CdI2, sheet, two layers, turned 180°, I over I by DFT (PBE) => calculated smallest direct gap 2.551 eV
ordered Zr0.5Ti0.5MoN2 (space group Pmm2), superlattice with a 2 + 2 repeat by DFT-LDA => mean distance from Zr to its 6 nearest neighbours 2.228 Å
Nb1 P1 S2 Sb1 Ta1 (space group Pm), superlattice with a 2 + 2 repeat by DFT (PBE) => volume 19.5 Å³ per atom
ZnCdSeTe (space group Pmm2), 1 + 1 superlattice by PBE+D3(BJ) => mean electron effective mass 0.06 electron masses
ordered Sn0.5Ge0.5Se0.5Te0.5 (space group P4mm) by DFT-LDA (remark: doubtful: it includes the strain energy of another functional's geometry) => formation energy -0.23 eV per atom
As1 Nb3 P2 (space group Imm2) by DFT (PBE) => formation energy -0.91 eV per atom
Ir1 Pd1 (space group P4/mmm), superlattice with a 1 + 1 repeat by LDA (VWN) => resistivity times mean free path, ρλ (along c) 4.652 10⁻¹⁶ Ω m²
CdHgZn2Se2Te2 (space group Pm), 1 + 1 superlattice by PET-OMat-S (machine-learned potential) => bulk modulus 42 GPa
Mo1 Re1 S2 Se1 Te1 (space group Pm), superlattice with a 1 + 1 repeat by PBE+D3(BJ) => volume 19.1 Å³ per atom
indium monosulfide (InS), 2D sheet, bilayer, parallel stacking, S over In by vdW-DF-cx => ionization potential 5.97 eV
Au3 Cu1 Sn4 (space group P2/m) by DFT (PBE) => density of states within about 0.4 eV of the Fermi level 0.368 states/eV per atom
C2 Ta1 W1 (space group P3m1) by DFT-LDA (remark: doubtful) => formation energy 0.33 eV per atom
N1 Ta1 Ti1 (space group Cmmm) by PET-OMat-S (machine-learned potential) => formation energy -1.12 eV per atom
Fe2 Ni1 Pt1 (space group P4/mmm) by EAM (force field) => volume 11.7 Å³ per atom
InGaSeTe, sheet, two layers, parallel, Se over Te by HSE06@PBE (remark: doubtful) => electron affinity 3.44 eV
Br1 P1 Zn2, 2D sheet, bilayer, parallel stacking, Br over Br by hybrid DFT (HSE06) => calculated smallest direct gap 0.957 eV
titanium monosulfide (TiS) (space group Cmcm) by DFT (PBE) (remark: doubtful: the average over energy may be far from the value at the Fermi level itself, and can even change the other way) => density of states within about 0.4 eV of the Fermi level 0.566 states/eV per atom
WSe2, sheet, two layers, turned 180°, Se over Se by HSE06@PBE (remark: doubtful: the step to a band edge, which was taken from another method's bands, may not hold here) => calculated band gap 2.02 eV
palladium (Pd) by DFT-LDA (remark: doubtful) => density of states within about 0.4 eV of the Fermi level 1.603 states/eV per atom
Ta1 W3 (space group R-3m) by PET-OMAD-S (machine-learned potential) => formation energy -0.05 eV per atom
Hf1 Se8 Sn3 (space group Cm) by PBE+D3(BJ) => formation energy -0.58 eV per atom
ordered GaP0.5As0.5 (space group Cm) by HSE06@PBE => calculated band gap 1.71 eV [experiment: GaP0.5As0.5 (alloy, F-43m): band gap = 2.0 eV (300 K)]
C1 Hf1 N1 Zr1 (space group Pm), superlattice with a 2 + 2 repeat by PET-OMAD-S (machine-learned potential) => volume 12.0 Å³ per atom
NbMoSe2S2 (space group P-6m2), 2 + 2 superlattice by PBE+D3(BJ) (remark: doubtful) => density of states within about 0.4 eV of the Fermi level 0.425 states/eV per atom